First-principles data

Formula & Symmetry & Theory & Result & experiment \\
\hline
chalcopyrite AGSe & - & BLYP & elastic constant C33 53.1 GPa; elastic constant C44 23.7 GPa; elastic constant C66 24.0 GPa & C33 70.7 GPa (inelastic neutron scattering), C44 21.2 GPa (inelastic neutron scattering), C66 24.7 GPa (inelastic neutron scattering) \\
perovskite CMgNi3 & - & r2SCAN+D3 & energy of formation -0.12 eV/atom & - \\
BaMnO3 & P63mc & r2SCAN meta-GGA & energy of formation -2.63 eV/atom & - \\
CdSc2S4 & Fd-3m & vdW-DF-cx & lattice constant a 10.697 Å & a = 10.726 Å (experimental value from ICSD) \\